SevenNet-l3i5 (machine-learned potential) gives trigonal NbSi3C2Ge2 (No. 156) (remark: doubtful: it includes the strain energy of another functional's geometry) a formation enthalpy of 0.1 eV per atom. DFT-PBEsol predicts that trigonal Ba3ZrSn2O9 (No. 164) has a formation enthalpy of -2.7 eV per atom. DFT-r2SCAN gives tetragonal GeBi2Se2Te2 (No. 119) a formation enthalpy of -0.1 eV per atom. DFT-PBEsol predicts that orthorhombic CrNbS4 (No. 65) has a formation enthalpy of -0.8 eV per atom. DFT (LDA) gives hexagonal ordered CaBr1.5I0.5 (No. 187) a formation enthalpy of -2.1 eV per atom. r2SCAN+D4 gives rhombohedral Sb2Se3 (R-3m) a formation enthalpy of -0.3 eV per atom. Experiment gives Sb2Se3 (orthorhombic, Pnma) a formation enthalpy of -127.6 kJ/mol (298 K). DFT-PBE predicts that Ag6PAs (P4/mmm) has a formation enthalpy of 0.1 eV per atom. PET-OMat-S (machine-learned potential) predicts that triclinic AgInSTe (No. 1) has a formation enthalpy of -0.3 eV per atom. LAK predicts that cubic SrNdZnTaO6 (No. 216) (remark: not the ground state; doubtful: it includes the strain energy of another functional's geometry) has a formation enthalpy of -3.0 eV per atom. optB88-vdW predicts that PtCu3 (P-6m2) (remark: doubtful: it includes the strain energy of another functional's geometry) has a formation enthalpy of 0.0 eV per atom. In the lab, PtCu3 (Pm-3m) shows a formation enthalpy of -43.19 kJ/mol (powder, direct synthesis calorimetry). PBE+D3(BJ) gives tetragonal CuSe3 (No. 123) a formation enthalpy of 0.1 eV per atom. PET-OMat-S (machine-learned potential) predicts that LaHfCoAu (Amm2) has a formation enthalpy of -0.3 eV per atom. DFT-PBE gives tetragonal ordered SnSe0.5S0.5 (No. 123) a formation enthalpy of -0.4 eV per atom. DFT-PBE predicts that SrPbTi2O6 (Cmcm) has a formation enthalpy of -2.7 eV per atom. DFT-PBEsol gives hexagonal HfW4C5 (No. 187) a formation enthalpy of -0.2 eV per atom. SevenNet-l3i5 (machine-learned potential) predicts that hexagonal InGaO3 (No. 194) has a formation enthalpy of -1.7 eV per atom.